SG4 run on ε-dititanium nitride (P42/mnm), (100) in-plane biaxial strain of -2.4% finished: E(ε) − E(0) = 14.90 meV atom⁻¹, mean in-plane normal stress in the tension-positive convention = -8.215 GPa
GFN1-xTB (tight binding) run on Ir7Sn (Fm-3m) finished: V/N = 14.9 Å^3/atom
PET-OMAD-S (machine-learned potential) run on zinc-blende GaSb (F-43m), -0.8% biaxial strain in the (001) plane finished: E(ε) − E(0) = 0.824 meV atom⁻¹, mean in-plane normal stress in the tension-positive convention = -0.579 GPa
SCAN run on TiTaIrNi5 (Pmm2), (010) in-plane biaxial strain of -1.5% (remark: doubtful: the average over energy may be far from the value at the Fermi level itself, and can even change the other way) finished: average DOS within approximately ±0.2 eV of the Fermi level = 0.279 states/eV per atom
HSE06 hybrid DFT run on hafnium digermanide (Cmcm) finished: average DOS within approximately ±0.2 eV of the Fermi level = 0.239 states/eV per atom
PBEsol+SOC run on Hf3Mn4Al (R-3m) finished: net magnetic moment μ = 0.61 μ_B/atom
HSE06 hybrid DFT run on AgAsF4 (P4/mmm) finished: computed smallest direct gap = 3.547 eV, median photon energy hν for optical transitions = 9.056 eV
TM run on orthorhombic MnAl6 finished: average DOS within approximately ±0.4 eV of the Fermi level = 0.341 states/eV per atom
DFT (PBEsol) run on Cd2GaBiO6 (R3) finished: Hill-averaged shear modulus GH = 59.30 GPa, Hill-averaged Young's modulus = 156.5 GPa, c11 = 266.8 GPa, c12 = 135.4 GPa, c13 = 93.81 GPa, c33 = 172.5 GPa
r²SCAN+rVV10 run on Ti12CO3N2 (Cmm2), under 7.5 GPa pressure finished: average DOS within approximately ±0.4 eV of the Fermi level = 0.488 states/eV per atom
DFT (PBEsol) run on In3AlNAs3 (R3m) finished: computed band gap Eg = 0.00 eV
rVV10 run on oxygen (P41212) finished: average electron effective mass = 1.81 m_e
HSE06 hybrid DFT run on Tl2MnSiTe4 (I-42m) finished: hole eff. mass (directional harmonic avg.) = 0.544 m_e, largest local magnetic moment (spin contribution) = 4.628 μ_B
r²SCAN+rVV10 run on Mo3Co4Sn2 (P-3m1), strained +1.12% in shear between [1-100] and [0001] finished: net magnetic moment μ = 0.81 μ_B/atom
PET-MAD-S 1.6 (machine-learned potential) run on ordered CsSn0.5Ge0.5I3 (R3m), uniaxially strained by +2% along [11-20] (remark: doubtful: the cells may differ in a second way, such as a distortion that only some of them made, so their differences needn't come from the stated change) finished: E(ε) − E(0) = -0.409 meV atom⁻¹, uniaxial stress (+ tensile, − compressive) = 0.285 GPa
vdW-DF-C09 run on C3BrN (P21/m) finished: average electron effective mass = 0.86 m_e
r²SCAN+D3(BJ) run on HfZrV2Se8 (P2/m), at 4 GPa finished: net magnetic moment μ = 0.18 μ_B/atom
DFT (PBEsol) run on V2FeGaN (P4/mmm) finished: average DOS within approximately ±0.2 eV of the Fermi level = 0.852 states/eV per atom, spin polarization near EF = -9.59 %, largest local magnetic moment (spin contribution) = 1.476 μ_B
MS-B86bl run on YbMn2Ge2 (I4/mmm) (remark: not the ground state) finished: V/N = 16.8 Å^3/atom; vs expt.: volume 17.89 Å³/atom (diffraction)
rMS-RPBEl run on Y2Al3 (Cmcm) finished: average DOS within approximately ±0.2 eV of the Fermi level = 0.747 states/eV per atom
r²SCAN+rVV10 run on NiSb4Te7 (P-3m1), under 2 GPa pressure finished: ΔV/V0 = -5.299 %
PET-OMAD-S (machine-learned potential) run on Hf3WN6 (Cmc21) finished: V/N = 11.9 Å^3/atom
DFT (PBEsol) run on NiMo2Si2 (C2/m), -1% uniaxial strain along [001] finished: average DOS within approximately ±0.2 eV of the Fermi level = 0.660 states/eV per atom, E(ε) − E(0) = 0.490 meV atom⁻¹, uniaxial stress (+ tensile, − compressive) = -0.783 GPa
PET-OMAD-S (machine-learned potential) run on SrPdBr6 (R-3), uniaxially strained by +2% along [1-100] finished: V/N = 29.5 Å^3/atom
r2SCAN meta-GGA run on silver vanadium trioxide (R-3) finished: median photon energy hν for optical transitions = 3.837 eV
DFT-LDA run on ordered Hg0.75Mg0.25S0.25Te0.75 (R3m) (remark: without LO-TO splitting) finished: top zone-centre optical mode = 294 cm⁻¹
r2SCAN meta-GGA run on Ge3SeTe2 (Pmmn), -1.2% uniaxial strain along [100] finished: V/N = 25.6 Å^3/atom
PET-OMAD-S (machine-learned potential) run on Pt7Pb (Fm-3m) finished: ΔHf = -0.03 eV atom⁻¹
AM05 run on cupric molybdate-III, (001) in-plane biaxial strain of +2% finished: net magnetic moment μ = 0.00 μ_B/atom
MN15-L run on Fe6PtNi2 (P-3m1) finished: average DOS within approximately ±0.2 eV of the Fermi level = 0.880 states/eV per atom, spin polarization near EF = -71.03 %, largest local magnetic moment (spin contribution) = 3.038 μ_B
mBJ run on ordered Ga0.875Al0.125N (Cm), under 6 GPa pressure finished: hole eff. mass (directional harmonic avg.) = 0.724 m_e
DFT (PBEsol) run on CoPtNi2Si4 (Fmm2), I4mm order with 100% unlike pairs (remark: doubtful: it relaxed to a cell whose proportions differ from the given one's by over 8%) finished: average DOS within approximately ±0.4 eV of the Fermi level = 0.398 states/eV per atom